Task: estimate the HSE06@PBE result for W4S5Se3 (space group Cm) (Cm order with 25% unlike pairs).
Answer: computed lowest direct bandgap 1.858 eV

Q: What does HSE06@PBE give for MgZnSe2 (space group R-3m)?
A: The computed lowest direct bandgap is 1.533 eV.

Task: estimate the GW (G0W0@PBE) result for HfSnO4 (space group P-4m2).
Answer: computed lowest direct bandgap 3.083 eV

Q: What does vdW-DF-cx give for B-Ta2O5 (space group C2/c) (pressurized to 4 GPa)?
A: The computed lowest direct bandgap is 3.370 eV.
In the lab, Ta2O5 (Amm2) at ambient pressure shows a band gap of 4.0 eV (powder, diffuse reflectance).